Calculated properties

Ti2TaNbB8 in Pmmm, no. 47, ε_biax = +3% in the (100) plane; PET-OMat-S (machine-learned potential); energy relative to the unstrained cell: 28.56 meV/atom; mean in-plane stress, positive in tension: 16.12 GPa
Pb2SSe in P4/mmm, no. 123, +2% uniaxial deformation along [001]; MACE-MPA-0 (machine-learned potential) (remark: without LO-TO splitting); highest zone-center phonon: 80 cm⁻¹
beta-quartz GeO2; WC; electron effective mass: 0.38 electron masses
Cu2CdSnO4 in P-3m1, no. 164, ε_biax = +1.5% in the (0001) plane; r2SCAN; volume: 14.7 Å³ per atom
TaWC2 in P4/mmm; optB86b-vdW; volume: 10.8 Å³ per atom
ReO3 in P6322, no. 182, ε_biax = -3% in the (0001) plane; PBEsol; density of states within about 0.2 eV of the Fermi level: 0.227 states/eV per atom; energy relative to the unstrained cell: 19.24 meV/atom; mean in-plane stress, positive in tension: -9.173 GPa
WMo2S4Se2 in Cm, no. 8, -1.5% uniaxial deformation along [010]; PBE+D3(BJ); volume: 17.9 Å³ per atom
In3GaN4 in Pm, no. 6; GFN1-xTB (tight binding); elastic Debye temperature: 309.3 K
ZrWN in P3m1, no. 156; SevenNet-0 (machine-learned potential); volume: 14.1 Å³ per atom
HfVO4 in R-3m; PBEsol; density of states within about 0.2 eV of the Fermi level: 0.488 states/eV per atom; spin polarisation near the Fermi level: 100 %; largest spin moment on one atom: 1.076 μB
NiSe in R3m; SevenNet-0 (machine-learned potential) (remark: doubtful: it includes the strain energy of another functional's geometry); energy relative to the P4/nmm structure: -54.09 meV/atom
FeS in P4/nmm, no. 129, P = 2 GPa; PBEsol (remark: doubtful); density of states within about 0.2 eV of the Fermi level: 0.537 states/eV per atom; mean Fermi velocity: 3.156 10⁵ m/s
Rh5Ni in P-6m2, no. 187; PBEsol (remark: doubtful); density: 12.08 g/cm³
AlB5P6 in Amm2, no. 38; PBE+D3(BJ); volume: 16.3 Å³ per atom
ZrV2P12 in C2/c, no. 15; PBE; lattice constant a: 16.66 Å; lattice constant b: 6.062 Å; lattice constant c: 11.05 Å; β of the conventional cell: 115.6 °
Sc3Y2N5 in I4/mmm, no. 139; PBEsol; formation energy: -1.95 eV per atom
In2Al2PAs3 in Pmm2, no. 25; AM05 (remark: doubtful: it includes the strain energy of another functional's geometry); formation energy: -0.32 eV per atom
Bi2O3 in P42/mcm, no. 132; r2SCAN; lattice constant a: 5.463 Å; lattice constant c: 5.650 Å; density: 9.177 g/cm³; mean distance to the nearest neighbour: 2.346 Å; vs observed: Bi2O3 (bismite, P21/c): density 9 g/cm³
Ga2Al2GeO8 in C2/m, no. 12, -2.4% uniaxial deformation along [001]; PBE; volume: 10.8 Å³ per atom
YMnSi in P4/nmm, no. 129; PBEsol; density of states within about 0.2 eV of the Fermi level: 0.797 states/eV per atom; spin polarisation near the Fermi level: -38.64 %; largest spin moment on one atom: 1.877 μB
Mn3AsF12 in Im-3m, no. 229; r2SCAN; largest spin moment on one atom: 4.370 μB
SnGe3Te4 in C2/m, no. 12; PET-OMAD-S (machine-learned potential) (remark: without LO-TO splitting); highest zone-center phonon: 150 cm⁻¹
NiTaNbMo3 in Cmm2, no. 35; PBEsol; density of states within about 0.2 eV of the Fermi level: 0.763 states/eV per atom
SiGe5N8 in Pm, no. 6, ε_biax = -1.5% in the (001) plane; PBEsol; energy relative to the unstrained cell: 6.483 meV/atom; mean in-plane stress, positive in tension: -5.682 GPa
YSc2N3 in P-3m1, no. 164; PBE (remark: doubtful); elastic constant C44: 133.1 GPa; Poisson's ratio (Hill average): 0.200; longitudinal speed of sound in a polycrystal: 8.629 km/s; transverse speed of sound in a polycrystal: 5.283 km/s; elastic Debye temperature: 746.5 K
WMo3S8 in P-6m2, +1% biaxial strain in the (0001) plane; GFN1-xTB (tight binding) (remark: doubtful: it relaxed to a cell whose proportions differ from the given one's by over 8%); volume: 17.9 Å³ per atom
Ba2SrHfTi2O9 in Cmmm, no. 65, ε_biax = +2% in the (001) plane; MACE-MPA-0 (machine-learned potential); energy relative to the unstrained cell: 10.07 meV/atom; mean in-plane stress, positive in tension: 5.754 GPa
CdHgSTe in P3m1, no. 156, biaxially strained by +1.6% in the (0001) plane, cell otherwise fixed; r2SCAN; energy relative to the unstrained cell: 4.329 meV/atom; mean in-plane stress, positive in tension: 1.503 GPa
CuInOS in Pmm2, no. 25; PBE; volume: 17.8 Å³ per atom
Ga2PAs in Cm, no. 8; PBE (remark: doubtful: it includes the strain energy of another functional's geometry); formation energy: -0.36 eV per atom
Cs2Sn2Cl3Br3 in P-4m2, no. 115; PBE+D3; calculated band gap: 0.70 eV; vs observed: CsSnCl1.5Br1.5 (alloy, Pm-3m): band gap 2.26 eV (diffuse reflectance)
Sn2SSe in Amm2, no. 38, P = 1 GPa; PBE0@PBE; calculated smallest direct gap: 1.287 eV